formula & space group & experimental value & functional & remark & result \\
\hline
Na5AgTe3 & P3m1 & - & GGA-PBEsol & - & net magnetic moment μ 0.00 μB per atom \\
As1 Li2 & No. 225 & - & anisotropic Eliashberg theory in PBEsol & - & superconducting critical temperature T$_c$ (anisotropic Migdal–Eliashberg) 5.0 K \\
Al1 Ir2 Th1 & No. 166 & - & r²SCAN & - & net magnetic moment μ 0.00 μB per atom \\
CdC2O4 & P21/c & - & r2SCAN+D4 & - & net magnetic moment μ 0.00 μB per atom \\
Al5 B4 Mo4 Ni3 & No. 119 & - & r²SCAN & - & crystallographic density D$_x$ 6.68 g/cm³; energy above the convex hull of competing phases 47 meV per atom; E$_{coh}$ per atom 5.48 eV per atom; D(E$_F$) 0.35 per eV per atom \\
Ca1 Co1 Si1 & No. 129 & - & r²SCAN & - & crystallographic density D$_x$ 3.86 g/cm³; energy above the convex hull of competing phases 8 meV per atom; E$_{coh}$ per atom 4.30 eV per atom; D(E$_F$) 0.43 per eV per atom \\
Cu1 Hf2 Ir1 Sn2 & No. 122 & - & r²SCAN & - & theoretical E$_g$ 0.19 eV \\
Ba3I5Cl & Amm2 & - & r2SCAN+rVV10 & - & lowest optical phonon frequency 45 1/cm; maximum vibrational wavenumber 175 1/cm \\
Ag1 Bi1 I4 & No. 74 & Ag1 Bi1 I4 (rudorffite, hexagonal setting, R-3m): band gap = 1.72 eV (powder, UV-vis diffuse reflectance) & HSE & - & theoretical E$_g$ 1.85 eV \\
C1 Ge1 N2 & No. 13 & - & r²SCAN & - & crystallographic density D$_x$ 2.71 g/cm³; energy above the convex hull of competing phases 340 meV per atom; E$_{coh}$ per atom 5.03 eV per atom \\
Nb1 O5 Ta1 & No. 139 & - & r²SCAN & - & crystallographic density D$_x$ 5.92 g/cm³; energy above the convex hull of competing phases 26 meV per atom; E$_{coh}$ per atom 7.05 eV per atom \\
Li10 Mn3 Ni2 O15 & No. 12 & - & r2SCAN+U & the magnetic order is undecided & net magnetic moment μ 0.30 μB per atom \\